{"compound": "ordered Ge0.625Si0.375", "space_group": "P3m1, no. 156", "method": "DFT-r2SCAN", "computed band gap [eV]": 0.67}
{"compound": "Ru9Pt", "space_group": "P-6m2", "system": "at 1.5 GPa", "method": "DFT-PBEsol", "computed band gap [eV]": 0.00}
{"compound": "HfO3Sn", "space_group": "R-3, no. 148", "system": "-4.5% (0001) biaxial strain, out-of-plane dimension fixed", "method": "PBE0@PBE", "computed band gap [eV]": 3.02}
{"compound": "O6Pb2SnTi", "space_group": "Pmm2, no. 25", "system": "shear strain of +4.5% between the [100] and [001] directions", "method": "DFT-HSE06", "computed band gap [eV]": 3.10}
{"compound": "Ba4HgS6Sn", "space_group": "P-3m1, no. 164", "method": "DFT-PBEsol", "computed band gap [eV]": 1.07}
{"compound": "CdZnS2", "space_group": "P-4m2", "method": "HSE06@PBE", "computed band gap [eV]": 2.34}
{"compound": "ordered W0.5Mo0.5S2", "space_group": "R3m, no. 160", "method": "PBE+D3(BJ)", "computed band gap [eV]": 0.82, "measured": "W0.5Mo0.5S2 (R3m): band gap = 2.2 eV (nanostructure, 1 layer, 295 K, scanning tunnelling spectroscopy)"}
{"compound": "Be2ClLuN2", "space_group": "P-6m2, no. 187", "method": "HSE06@PBE", "computed band gap [eV]": 2.17}
{"compound": "CO6Si2", "space_group": "C2, no. 5", "method": "GW (G0W0 from PBE)", "computed band gap [eV]": 9.39}
{"compound": "GeSi3C3Sn", "space_group": "P3m1", "system": "+0.8% uniaxial strain along [11-20]", "method": "revTPSS", "computed band gap [eV]": 0.00}
{"compound": "CdIr3N", "space_group": "Pm-3m, no. 221", "method": "HSEsol", "computed band gap [eV]": 0.00}
{"compound": "Cl6Cs2CuY", "space_group": "Fm-3m, no. 225", "method": "DFT-r2SCAN", "computed band gap [eV]": 2.88}